Zr4NbN4 in I4/m by r2SCAN+SOC -> atomic volume 13 A^3/atom
C5H3I2N in Fmm2 by r2SCAN+D3(BJ) -> atomic volume 16 A^3/atom [experimental value: volume 16.30 Å³/atom (148 K, diffraction)]